compound, space group, case, measured, method, remark, result
Zn2Cd2STe3, C2, -, -, HSE06, -, unit-cell parameter a 13.64 Å; b-axis length 6.202 Å; c 6.195 Å; D_calc 5.446 g/cm3; mean NN distance 2.538 Å; angle β between the conventional lattice vectors a and c 116.3 deg
VMgO₃, #63, biaxially strained by +0.8% in the (100) plane, unstrained VMgO3 (Cmmm): volume 13.88 Å³/atom (diffraction), r²SCAN, -, V/N 14.0 Å^3/atom
BiRh₄Zr₄Sb₃, #215, -, -, LDA, -, ΔHf -0.94 eV atom⁻¹
Ni₂LaAsN, #63, -, "band gap 0 eV (metallic, no gap)", r²SCAN, -, calculated band gap Eg 0.00 eV
Cu₂PtNiSr₄P₄, #44, biaxially strained by +1% in the (001) plane, -, PBEsol, without LO-TO splitting, highest phonon wavenumber at q = 0 (without LO–TO splitting) 332 1/cm
Pd₅MgTe, #123, -, -, PET-OMat-S (machine-learned potential), -, wavenumber of the lowest-lying optical phonon at the Brillouin zone centre (negative if imaginary) 86.68 1/cm
Mg3TaN3, Cmcm, -2% biaxial strain in the (100) plane, -, r²SCAN, -, calculated band gap Eg 0.00 eV
rutile tantalum(IV) oxide, #136, -, -, AM05, -, DOS near EF (about ±0.2 eV) 0.398 states/eV per atom
LiInS2, I41/amd, -, LiInS2 (Pna21): volume 22.43 Å³/atom (diffraction), SevenNet-l3i5 (machine-learned potential), -, V/N 19.4 Å^3/atom
Ni2S, Cmcm, on the lattice of Ni2Se, -, r2SCAN+rVV10, -, DOS near EF (about ±0.2 eV) 0.928 states/eV per atom
Co4PtAl5, P4/mmm, -, -, HSE06, -, wavenumber of the lowest-lying optical phonon at the Brillouin zone centre (negative if imaginary) 58.36 1/cm
CSi9, I-4, -, -, HSE06, -, calculated band gap Eg 1.34 eV